Computed values

Calculations on ruthenium-site cobalt (Co_{Ru}) in skutterudite LaRu4P12 (site fraction 1/8) with vdW-DF-C09 (remark: doubtful) yield a near-Fermi-level density of states (DOS, window half-width ≈ 0.4 eV) of 0.183 states/eV per atom.
Calculations on Ta2NbSi6 (001) in C222 (6.6-Å-thick slab) with PBEsol yield a near-Fermi-level density of states (DOS, window half-width ≈ 0.2 eV) of 0.862 states/eV per atom.
With SCAN, we obtain for VCo2Sn in Fm-3m a largest single-site spin moment (m_max) of 1.228 μ_B.
With MACE-MPA-0 (machine-learned potential), we obtain for Ti2IrNiSi2 in Pmn21 a lowest Γ-point phonon frequency excluding acoustic modes (imaginary reported as negative) of 91.88 cm^-1.
Calculations on ThCr2Si2-type BaPd2As2 (100) (8.9-Å-thick slab) with PBE yield a near-Fermi-level density of states (DOS, window half-width ≈ 0.2 eV) of 0.413 states/eV per atom.
Calculations on MgZn4S3O2 in Imm2 with PBEsol yield a polycrystalline longitudinal elastic wave velocity vl of 5.677 km s⁻¹, a transverse acoustic velocity vT in polycrystalline form of 2.819 km s⁻¹ and a θD^el of 372.8 K.
Calculations on magnesium-site bismuth (Bi_{Mg}) (next to 4 S) in Cd2Mg2S3Se in Pmm2 (25% Bi doping) with LDA yield an a of 4.128 angstrom, a b-axis length of 4.146 angstrom, a c-axis lattice parameter of 11.59 angstrom, an average bond length at the dopant site (4 nearest neighbors) of 2.791 angstrom and a volume change per atom of 4.316 %.
With SevenNet-l3i5 (machine-learned potential), we obtain for Al3FeCo2Ni2 in I4mm a mean atomic volume of 11.9 Å³/atom.
With PET-OMAD-S (machine-learned potential), we obtain for CsTlClBr (110) in P4mm (13.7-Å-thick slab) a surface formation energy of 0.07 J/m^2.
Calculations on ZrTiN2 in P2/m with RPBE yield a near-Fermi-level density of states (DOS, window half-width ≈ 0.4 eV) of 0.379 states/eV per atom.
As measured, NiSi (Pnma) has a = 5.182, b = 3.334, c = 5.619 Å (powder X-ray diffraction, on the paper's own axes). With PBE, we obtain for B31 NiSi an a of 5.158 angstrom, a b-axis length of 3.384 angstrom and a c-axis lattice parameter of 5.599 angstrom.
With LAK, we obtain for NaYbS2 (11-20) in R-3m (7.8-Å-thick slab) (remark: 4f levels left out) an electron affinity (EA) of 2.31 eV.
With LDA, we obtain for a freestanding sheet of 1T-TiSe2 in P-3m1 (4L) a workfunction of 5.62 eV.
With PBEsol, we obtain for Co3B (100) in Pnma (7.6-Å-thick slab) a surface formation energy of 3.23 J/m^2.
Calculations on sulfur-site bromine (Br_{S}) in TiMoS2Se2 in P-6m2 (site fraction 1/8) with MACE-MPA-0 (machine-learned potential) (remark: doubtful: it includes the strain energy of another functional's geometry) yield a substitutional energy of -0.72 eV.
Calculations on AlB2-type MoB2 (11-20) (4.5-Å-thick slab) with rev-vdW-DF2 yield a workfunction of 5.40 eV.
With r²SCAN, we obtain for SrCu2Ga in R-3m a near-Fermi-level density of states (DOS, window half-width ≈ 0.2 eV) of 0.448 states/eV per atom and an average Fermi velocity of 6.521 10⁵ m/s.
Calculations on a (110)-oriented surface of diaspore (HAlO2) (4.1-Å-thick slab) with PBE+D4 yield an ionization energy of 6.56 eV.
Experimentally, BN (hexagonal, P63/mmc) has a band gap of 6.0 eV. With HSE03, we obtain for wurtzite BN a theoretical bandgap energy of 6.26 eV.
With r²SCAN, we obtain for InGaCuO4 in R3m (remark: doubtful) a near-Fermi-level density of states (DOS, window half-width ≈ 0.4 eV) of 0.167 states/eV per atom and a DOS spin polarization near EF of -88.09 %.
With PBE+D3(BJ), we obtain for Fe2SSe in P4mm (remark: doubtful) a B0 of 51 GPa.
Calculations on HfZr2CN2 in Imm2 with PET-OMAD-S (machine-learned potential) yield a shear modulus (VRH average) of 150.5 GPa and a Young's modulus E in the Hill approximation of 372.1 GPa.
With r²SCAN, we obtain for AlB2-type ZrB2 a near-Fermi-level density of states (DOS, window half-width ≈ 0.2 eV) of 0.102 states/eV per atom.
With r²SCAN, we obtain for SrGaAl2As (11-20) in P3m1 (8.5-Å-thick slab) an average nearest-neighbor distance of 2.647 angstrom, a z_max − z_min of the slab's atomic positions of 6.941 angstrom and a minimum distance between any two atoms of 2.488 angstrom.
Calculations on a thin film exposing the (110) face of PdNi (~9 Å thick ({100} of the parent cubic lattice)) with PBEsol yield an a of 3.555 angstrom, a b-axis length of 3.768 angstrom, an average nearest-neighbor distance of 2.539 angstrom and a thickness t measured between outermost atomic centres of 7.614 angstrom.
Calculations on a thin film exposing the (100) face of Ga2Al3As5 (~8 Å thick ({110} of the parent cubic lattice)) with PBE yield an ionization energy of 5.20 eV.
Calculations on MgOsO3 in R-3c with PBE yield a theoretical bandgap energy of 0.00 eV.
Calculations on HfZrN2 in C2/m with PBE yield a minimum distance between any two atoms of 2.269 angstrom.
Calculations on CdZn2S2Se in I-4m2 with PET-MAD-S 1.6 (machine-learned potential) yield a mean atomic volume of 22.5 Å³/atom.
Calculations on Ga4Al2PN5 in C2 with r²SCAN yield a theoretical bandgap energy of 1.43 eV.
Calculations on a freestanding sheet of SnGeBi4Se4Te4 with r²SCAN (remark: doubtful) yield an electron affinity (EA) of 4.62 eV.
Calculations on the (110) surface of TiTaSi4 in F222 (8.3 Å film) with PBE yield a near-Fermi-level density of states (DOS, window half-width ≈ 0.2 eV) of 0.522 states/eV per atom.